Crystal; Symmetry; Case; observed; Method; Remark; Result
purple plague (AuAl2); Fm-3m; -; -; DFT (PBEsol); -; "density of states within about 0.2 eV of the Fermi level 0.305 states/eV per atom; mean Fermi velocity 10.90 10⁵ m/s"
Zr2TiN3; P2/m, no. 10; -; -; DFT (PBEsol); -; volume 11.1 Å³/atom
Ag2Cu3InSn2; Pm, no. 6; at 4.5 GPa; -; r2SCAN meta-GGA; -; "longest distance from In to its first shell of neighbours 3.068 Å; change in volume -4.567 %"
Pb3CdTe4; R-3m, no. 166; -; -; LAK; doubtful: it includes the strain energy of another functional's geometry; formation energy -0.39 eV/atom
ordered Sn0.25Si0.75O2; R3m, no. 160; -; -; HSE06 hybrid DFT; -; computed smallest direct gap 5.056 eV
tetragonal Pt2Si; -; (110) in-plane biaxial strain of +2.4%, no out-of-plane cell relaxation; -; DFT (PBE); without LO-TO splitting; highest zone-center phonon frequency 281 cm-1
MnGa4; Im-3m, no. 229; -; -; DFT (PBE); -; volume 17.7 Å³/atom
AsP3; Cm; -; -; optB88-vdW; -; lowest optical phonon at the zone centre (negative if imaginary) 104.1 cm⁻¹
auricupride (AuCu3); -; at 8 GPa; AuCu3 (Pm-3m) at ambient pressure: volume = 13.08 Å³/atom (diffraction); PW91; -; volume 13.0 Å³/atom
Sb2WO6; Aea2; +1.5% biaxial strain in the (010) plane; -; DFT (PBEsol); -; "energy relative to the unstrained cell 1.720 meV/atom; mean in-plane stress, positive in tension 1.304 GPa"
clinosafflorite (CoAs2); -; -; a = 5.911, b = 5.868, c = 5.959 Å (powder, on the paper's own axes), density = 7.479 g/cm³ (monoclinic, 300 K); DFT (PBEsol); -; "lattice constant a 5.854 Å; lattice constant b 5.809 Å; lattice constant c 5.912 Å; density 7.688 g/cm³; mean distance to the nearest neighbour 2.310 Å; β of the conventional cell 116.2 °"
ScSn2BiO6; Imm2, no. 44; (001) in-plane biaxial strain of -4.5%, no out-of-plane cell relaxation; -; DFT (PBE); -; "hole mass (harmonic mean over directions) 0.717 m_e; energy relative to the unstrained cell 48.79 meV/atom; mean in-plane stress, positive in tension -12.18 GPa"
Sr2ScNbO6; I4/m, no. 87; -; -; DFT (PBE); -; computed smallest direct gap 3.032 eV
ordered Hg0.5Cd0.5S0.5Te0.5; R3m, no. 160; -; -; Stillinger-Weber (force field); -; volume 29.1 Å³/atom
ordered AlTe0.5Se0.5; R3m, no. 160; -; -; r2SCAN+rVV10; doubtful; mean electron effective mass 0.41 m_e
MgHgZn2Te4; P-4m2; -; -; PBE+D3; without LO-TO splitting; highest zone-center phonon frequency 294 cm-1
zinc-blende SiC; -; biaxial ε∥ = +1.5%, (111) plane; unstrained SiC (F-43m): volume = 10.35 Å³/atom (diffraction); PBE+D3; -; volume 10.7 Å³/atom
FeZn13; C2/m, no. 12; -; -; r2SCAN meta-GGA; -; "shortest distance from Fe to its first shell of neighbours 2.513 Å; longest distance from Fe to its first shell of neighbours 2.555 Å"
ZrMo2O8; -; two-dimensional (2D) nanosheet, uniaxially strained in-plane by +3.2%, normal to a shortest lattice vector; -; r2SCAN meta-GGA; -; electron affinity 5.50 eV
ordered W0.5Mo0.5SeTe; P-6m2, no. 187; biaxial ε∥ = -0.75%, (0001) plane; -; PBE+D3(BJ); -; lowest optical phonon at the zone centre (negative if imaginary) 31.03 cm⁻¹
NbWMo2S8; Pmm2, no. 25; biaxial ε∥ = -2%, (010) plane; -; optB88-vdW; -; density of states within about 0.4 eV of the Fermi level 0.235 states/eV per atom
wurtzite GaN; -; at 1.5 GPa; -; PET-MAD-S 1.6 (machine-learned potential); doubtful: it includes the strain energy of another functional's geometry; enthalpy relative to the P63/mmc structure -465.6 meV/atom
Li2CuClBr2; P3m1, no. 156; -; -; WC; -; computed band gap 1.69 eV
Al5BN6; P3m1, no. 156; -; -; rSCAN; -; hole mass (harmonic mean over directions) 0.780 m_e
GaSc4Al2N7; I4mm, no. 107; biaxial ε∥ = +1.5%, (110) plane; -; DFT (PBE); -; "hole mass (harmonic mean over directions) 0.361 m_e; energy relative to the unstrained cell 5.523 meV/atom; mean in-plane stress, positive in tension 5.566 GPa"
NbS2; -; two-dimensional (2D) nanosheet; -; MACE-MPA-0 (machine-learned potential); without LO-TO splitting; highest zone-center phonon frequency 351 cm-1
TlCl; F-43m; -; TlCl (Pm-3m): hole mass = 0.58 m_e (along [100], polaron mass, X point, parallel to 100, cyclotron resonance); revPBE; -; hole mass (harmonic mean over directions) 1.788 m_e
ordered Cd0.5Zn0.5S; P3m1, no. 156; -; -; PET-OMat-S (machine-learned potential); -; volume 23.1 Å³/atom
Hf3ZrCN3; Pmm2, no. 25; biaxial ε∥ = -1%, (001) plane; -; DFT (PBEsol); -; volume 11.5 Å³/atom
CoPt2Fe; I-4m2; -; -; EAM (force field); -; "shear modulus (Hill average) 57.95 GPa; Young's modulus (Hill average) 160.4 GPa; elastic constant C11 284.6 GPa; elastic constant C12 210.7 GPa; elastic constant C13 210.7 GPa; elastic constant C33 247.3 GPa"
ordered Sn1.5Ge0.5SiN4; Pm, no. 6; biaxial ε∥ = +1%, (001) plane; -; DFT (PBE); doubtful; hole mass (harmonic mean over directions) 2.022 m_e
TiPN3; Amm2, no. 38; -; -; vdW-DF-cx; -; volume 12.9 Å³/atom